First-principles data

[hybrid DFT (HSE06)] hexagonal SrMgOTe (space group P63mc): volume per atom = 24.7 Å3/atom
[SCAN] fluorite-type PtSn2: volume per atom = 22.0 Å3/atom [experiment: volume 22.25 Å³/atom (diffraction)]
[hybrid DFT (HSE06)] rhombohedral PbSnTe2 (space group R3m), +1.2% strain applied along the [1-100] axis: computed minimum direct band gap = 1.401 eV, strain energy per atom = 0.572 meV atom⁻¹, tension-positive uniaxial stress = 0.439 GPa
[LDA (VWN)] RhIn2 (space group P4/mmm), on the lattice of CoIn2: computed band gap = 0.00 eV
[DFT (r2SCAN)] monoclinic NbV2Ga3 (space group C2/m): volume per atom = 14.6 Å3/atom
[PET-MAD-S 1.6+D3(BJ) (machine-learned potential)] monoclinic ZnAl2SnN4 (space group Pm): bulk modulus K = 180 GPa
[DFT-PBEsol] monoclinic NaSr2AcSe4 (space group P2/m): bulk modulus K = 43 GPa
[DFT (r2SCAN)] trigonal Mo2IrAl9 (space group P312): formation energy = -0.32 eV per atom
[DFT-PBEsol] orthorhombic Hg2SeS (space group Cmmm): volume per atom = 28.5 Å3/atom
[DFT-PBEsol] orthorhombic CuMo5 (space group Cmmm): volume per atom = 14.9 Å3/atom
[B3PW91] rhombohedral GaInS2 (space group R3m), in the unit cell of ScInS2 (remark: doubtful: a control may not isolate what it is meant to, or may not be quite as described): computed minimum direct band gap = 1.948 eV
[DFT-PBEsol] orthorhombic ZrHfN2 (space group Pmma): D(E) averaged from about 0.2 eV below to about 0.2 eV above EF = 0.265 states/eV per atom, VRH shear modulus G = 164.4 GPa, E_Hill = 410.5 GPa, Poisson's ratio from the Hill-averaged bulk and shear moduli = 0.248, polycrystalline longitudinal sound velocity = 6.789 km s⁻¹, transverse elastic wave velocity in the polycrystal = 3.928 km s⁻¹
[BLYP] tetragonal Fe2Co3Pd (space group P4mm): net magnetization = 1.82 μ_B/atom
[hybrid DFT (HSE06)] orthorhombic RuNiGaMg (space group Pmmm): computed band gap = 0.00 eV
[r²SCAN+SOC] tetragonal PdNi2Al (space group P4/mmm), under an applied pressure of 7.5 GPa: D(E) averaged from about 0.2 eV below to about 0.2 eV above EF = 0.603 states/eV per atom, largest on-site spin moment = 0.408 Bohr magnetons, maximum absolute site-resolved orbital moment m_orb = 0.025 Bohr magnetons
[DFT (r2SCAN)] KTlIn2F4 (space group Pm): one-third of the trace of the high-frequency dielectric tensor = 5.547, directionally averaged long-wavelength refractive index = 2.355
[r²SCAN+D3(BJ)] Y2H2SeS3 (space group Pm), +1.5% uniaxial strain along [010], other dimensions held: lowest zone-center optical phonon frequency (negative if imaginary) = 63.73 cm-1
[SCAN+rVV10] rhombohedral Mg2AuZn3 (space group R-3m): volume per atom = 15.9 Å3/atom
[TPSS] orthorhombic TaSi7C2Ge6 (space group Imm2) (remark: doubtful: it includes the strain energy of another functional's geometry): formation energy = 0.49 eV per atom
[hybrid DFT (HSE06)] tetragonal MnOsAl (space group P4/nmm), -2% strain applied along the [100] axis: lowest zone-center optical phonon frequency (negative if imaginary) = 126.7 cm-1
[PET-MAD-S 1.6 (machine-learned potential)] cubic Pd3Ge (space group Pm-3m): lowest zone-center optical phonon frequency (negative if imaginary) = 98.30 cm-1
[PET-OMat-S (machine-learned potential)] KCdP (space group P63/mmc): elastic stiffness c44 = 11.82 GPa, Poisson's ratio from the Hill-averaged bulk and shear moduli = 0.228, polycrystalline longitudinal sound velocity = 3.916 km s⁻¹, transverse elastic wave velocity in the polycrystal = 2.324 km s⁻¹, elastic Debye temperature θD = 249.6 K
[DFT (LDA)] HfPd5Zn (space group P4/mmm): D(E) averaged from about 0.2 eV below to about 0.2 eV above EF = 0.548 states/eV per atom
[GW (G0W0@HSE06)] GaAl2P2As (space group P3m1), at 1.5 GPa: computed minimum direct band gap = 2.997 eV